As measured, PbTiO3 (P4mm) has a volume of 12.62 Å³/atom (298 K, diffraction). At the r²SCAN level, tetragonal PbTiO3 in P4mm (remark: doubtful: it relaxed to a cell whose proportions differ from the given one's by over 8%) shows a volume of 13.0 Å³ per atom.
According to r²SCAN+rVV10, Ge2TeSe6 in C2/m has a volume of 24.6 Å³ per atom.
When Li8Pb3 (R-3m) is measured, the volume is 19.03 Å³/atom (diffraction). At the r²SCAN+rVV10+SOC level, Li8Pb3 in C2/m shows a volume of 18.4 Å³ per atom.
According to rev-vdW-DF2, Ti$_3$FeRu$_5$Si$_3$ in Imm2 has a volume of 13.0 Å³ per atom.